{"compound": "Bi2Ti4O11", "space_group": "C2/c", "method": "r2SCANh", "remark": "without LO-TO splitting", "highest Γ-point phonon frequency [cm⁻¹]": 908}
{"compound": "RbCuO2", "space_group": "Cmcm", "method": "r2SCANh", "remark": "without LO-TO splitting", "highest Γ-point phonon frequency [cm⁻¹]": 705}
{"compound": "Zn3BeS4", "space_group": "R3m", "method": "r²SCAN", "remark": "without LO-TO splitting", "highest Γ-point phonon frequency [cm⁻¹]": 594}
{"compound": "ZnAl2O4 spinel", "method": "r2SCAN0", "remark": "without LO-TO splitting", "highest Γ-point phonon frequency [cm⁻¹]": 811, "observed": "highest zone-centre phonon 758 cm⁻¹ (single crystal, Raman)"}
{"compound": "ZnGaPS", "space_group": "R3m", "method": "r²SCAN", "remark": "without LO-TO splitting", "highest Γ-point phonon frequency [cm⁻¹]": 375}
{"compound": "ZnGa3ON3", "space_group": "P1", "method": "r²SCAN", "remark": "without LO-TO splitting", "highest Γ-point phonon frequency [cm⁻¹]": 729}
{"compound": "double perovskite Ba2MgWO6", "method": "r2SCAN0", "remark": "without LO-TO splitting", "highest Γ-point phonon frequency [cm⁻¹]": 850, "observed": "highest zone-centre phonon 812 cm⁻¹ (powder, Raman)"}
{"compound": "defect chalcopyrite CdAl2Te4", "method": "HSEsol", "remark": "without LO-TO splitting", "highest Γ-point phonon frequency [cm⁻¹]": 336}
{"compound": "CsKTiO3", "space_group": "C2/c", "method": "r²SCAN", "remark": "without LO-TO splitting", "highest Γ-point phonon frequency [cm⁻¹]": 784}
{"compound": "InGa2N3", "space_group": "Cmc21", "method": "r²SCAN", "remark": "without LO-TO splitting", "highest Γ-point phonon frequency [cm⁻¹]": 669}
{"compound": "ZrGeO4", "space_group": "I41/a", "method": "r²SCAN", "remark": "without LO-TO splitting", "highest Γ-point phonon frequency [cm⁻¹]": 785, "observed": "highest zone-centre phonon 802 cm⁻¹ (powder, Raman spectroscopy)"}
{"compound": "Ta9VO25", "space_group": "I-4", "method": "r²SCAN", "remark": "without LO-TO splitting", "highest Γ-point phonon frequency [cm⁻¹]": 1030}
{"compound": "MnAsO4", "space_group": "P21/c", "method": "r2SCAN+U", "remark": "without LO-TO splitting", "highest Γ-point phonon frequency [cm⁻¹]": 913}
{"compound": "ordered Ga0.2Al0.8Sb", "space_group": "Imm2", "method": "HSEsol", "remark": "without LO-TO splitting", "highest Γ-point phonon frequency [cm⁻¹]": 331}
{"compound": "ordered Mg0.5Hg0.5GeP2", "space_group": "I-4", "method": "r2SCANh", "remark": "without LO-TO splitting", "highest Γ-point phonon frequency [cm⁻¹]": 393}
{"compound": "Sc2O2S", "space_group": "P-3m1", "method": "r²SCAN", "remark": "without LO-TO splitting", "highest Γ-point phonon frequency [cm⁻¹]": 522}